Calculated properties

According to CHGNet 0.3.0 (machine-learned potential), rhombohedral Ga2Al2Sb3As (R3m) (-0.5% biaxial strain in the (11-20) plane) has a V/N of 27.8 Å³/atom. According to PET-OMat-S (machine-learned potential), δ′-NbN (P63/mmc) has a V/N of 11.1 Å³/atom. In experiments on NbN (P63/mmc), the volume is 10.55 Å³/atom (diffraction). According to Stillinger-Weber (force field), hexagonal HgZnTe2 (P63mc) has a V/N of 30.9 Å³/atom. According to PBEsol, orthorhombic HfTa3Si4 (Pmm2) has a V/N of 16.0 Å³/atom. At the PW91 level, zinc-blende CdTe (-1% biaxial strain in the (001) plane) shows a V/N of 36.4 Å³/atom. In the lab, unstrained CdTe (F-43m) shows a volume of 34.01 Å³/atom (diffraction). According to PET-OMat-S (machine-learned potential), orthorhombic Al3PAs2 (Imm2) has a V/N of 22.6 Å³/atom. According to PBE, trigonal Hf3W3CN5 (P3m1) has a V/N of 11.0 Å³/atom. At the SevenNet-0 (machine-learned potential) level, ThCr2Si2-type BaCo2As2 shows a V/N of 20.0 Å³/atom. According to PBE, trigonal Au5Ag3Sn8 (P-3m1) has a V/N of 24.3 Å³/atom. At the PBE+D3(BJ) level, hexagonal Ag2CO3 (P63/mmc) shows a V/N of 13.7 Å³/atom. In experiments on Ag2CO3 (P21/m), the volume is 12.57 Å³/atom (diffraction). At the LDA level, tetragonal Mn6PtNiN2 (P4/mmm) shows a V/N of 9.8 Å³/atom. At the PET-MAD-S 1.6 (machine-learned potential) level, tetragonal BaFe2PAs (I4mm) (+3% biaxial strain in the (110) plane) shows a V/N of 19.6 Å³/atom.